Computed values

| compound | space group | case | method | remark | result | measured |
|---|---|---|---|---|---|---|
| CoSnIrTe2S | P21, no. 4 | (0 0 1) surface plane | r2SCAN | on (001), next to Ir | dissociative adsorption barrier of gas-phase CH4 (r2SCAN) 0.27 eV; r2SCAN E_act for CH4_ads dissociation 0.41 eV; r2SCAN transition-state energy for CH4 dissociation 0.27 eV; r2SCAN energy of CH4 fragments coadsorbed on neighboring sites -0.01 eV | - |
| Cu3RuO6 | R-3, no. 148 | - | r2SCAN | - | magnetic moment per atom 0.1 μB per atom | - |
| MgZnF4 | Cmmm | (010) surface | the study of adsorption in HSE06 (starting from r2SCAN's structures) | - | E_ads of CO (HSE06) -0.36 eV | - |
| Mn12Ge11SiO36 | P1, no. 1 | - | HSE06 | - | crystallographic density D_x 4.78 g cm⁻³; formation energy with respect to competing phases 2 meV per atom | - |
| V7Ir | I4/mmm, no. 139 | - | r2SCAN | - | magnetic moment per atom 0.0 μB per atom | - |
| Li2CdSiSe4 | Pna21, no. 33 | - | HSE06 | - | calculated bandgap 3.3 eV | - |
| ScTaGe | P-62m, no. 189 | (21-31) surface plane | r2SCAN | - | γ_surf 2.0 J m-2 | - |
| MgBe3TeSe3 | Pmn21, no. 31 | - | r2SCAN | - | V/N 21 Å³ per atom | - |
| LiAs3O8 | P21/c | (101) surface | r2SCAN | - | ionization energy 8.7 eV | - |
| Ti15O14N7 | P-3 | - | r2SCAN | - | rigidity modulus 87 GPa; E-modulus 217 GPa | - |
| MgSi2B12 | Imma, no. 74 | - | r2SCAN | - | rigidity modulus 124 GPa; E-modulus 300 GPa | - |
| CaNi35Zn22Ge6 | Cmmm | - | r2SCAN | - | bulk modulus K 164 GPa | - |
| W3Sn | P4/nmm, no. 129 | - | r2SCAN | - | V/N 18 Å³ per atom | - |
| CaZn(CO3)2 | R-3, no. 148 | (10-14) surface plane | r2SCAN | - | γ_surf 0.5 J m-2 | - |
| Zr8B5AsN4 | P63/mmc, no. 194 | - | r2SCAN | - | bulk modulus K 220 GPa | - |
| Ni3Pd13 | Amm2, no. 38 | - | r2SCAN | - | maximum magnetic moment on an individual atom 1.24 μB; spontaneous magnetization 0.38 T; unsigned degree of spin polarisation at E_F 57 % | - |
| Ba3SiO | R-3c | - | r2SCAN+rVV10 | - | formation energy -1.4 eV atom⁻¹ | - |
| tetrarooseveltite (bismuth(III) arsenate) | - | - | HSE06 | - | V/N 13 Å³ per atom | volume 12.58 Å³/atom (diffraction) |
| Ba3CrO5 | P4/mmm, no. 123 | - | r2SCAN | - | calculated bandgap 0.3 eV | - |
| Sr3LaAl8Th4O24 | R32, no. 155 | - | r2SCAN+U | - | V/N 11 Å³ per atom | - |
| La12BiMg3Al5Se27 | P1, no. 1 | - | HSE06 | - | calculated bandgap 1.7 eV | - |
| Cd3TeSe2 | Fdd2, no. 43 | - | r2SCAN+rVV10 | - | bulk modulus K 50 GPa | - |
| cubic SrSnO3 | Pm-3m | (210) surface | r2SCAN | - | γ_surf 1.5 J m-2 | - |
| GaZr4Sn3Te2Se2 | P-42m, no. 111 | - | r2SCAN | - | calculated bandgap 0.0 eV | - |
| Zr2AuN | Cmcm, no. 63 | (0 1 0) surface plane | r2SCAN | - | E_ad (intact H2O, r2SCAN) -0.67 eV | - |
| Fe14Pd44BeB | Pm, no. 6 | - | r2SCAN | - | V/N 14 Å³ per atom | - |
| BaInI3 | Pnma, no. 62 | - | r2SCAN | - | bulk modulus K 14 GPa | - |
| Cu3B5O9 | P212121 | - | r2SCAN | - | magnetic moment per atom 0.0 μB per atom | - |
| Y2Sc2O4(OH)2Se | P63/mmc, no. 194 | (0001) surface plane | HSE06, as a correction to r2SCAN+rVV10 | - | HSE06 ionization potential of the most stable surface 1.64 eV; electron affinity χ calculated with HSE06 -0.98 eV | - |
| NaAlSnP2 | Pnma, no. 62 | - | r2SCAN+rVV10 | - | V/N 23 Å³ per atom | - |
| BeSe (beryllium selenide) | P42/mnm, no. 136 | - | HSE06 | - | magnetic moment per atom 0.0 μB per atom | - |
| CdP2O6N2H6 | P21 | (20-1) surface | r2SCAN+D4 | perhaps lowered by a distortion | γ_surf 0.8 J m-2 | - |